Compound	Symmetry	experimental value	Functional	Theoretical E_gap [eV]
AlGa3P4	P-43m	-	HSE06 hybrid DFT	2.30
In3Ir2Li3	R3m	-	r2SCAN meta-GGA	0.00
As3In5SnTe	P1	-	HSE06 hybrid DFT	0.30
Na6O24ScSi6Ta3	P1	-	DD-r2SCANH with spin-orbit coupling	7.30
HgIn2Se4	I-4	band gap 1.45 eV	HSE06 hybrid DFT	1.45
Bi2ClCuSe3	C2/m	-	HSE06 hybrid DFT	1.13
BiMg2Na3O6	C2/m	-	HSE06 hybrid DFT	3.62
AlGa7Sb8	F-43m	-	r2SCAN meta-GGA	0.50
Ca3Ac2Si4	P21/c	-	HSE06 hybrid DFT	0.39
AlAsO3	R-3	-	HSE06 hybrid DFT	5.23
O5RaZr2	C2/m	-	HSE06 hybrid DFT	4.58
Cu2GaAlS4	I-4	-	an optimally tuned hybrid with spin-orbit coupling	2.92
LiCaBi	Pnma	-	HSE06 hybrid DFT	0.99
AgGaSe4Zn2	I-42m	-	HSE06 hybrid DFT	1.88
AlIn3P4	P-43m	AlIn3P4 (alloy, P63mc): band gap 2.05 eV (nanostructure, 300 K, cathodoluminescence)	DD-r2SCANH with spin-orbit coupling	2.19
Al5Pd2Sr	Immm	-	r2SCAN meta-GGA	0.00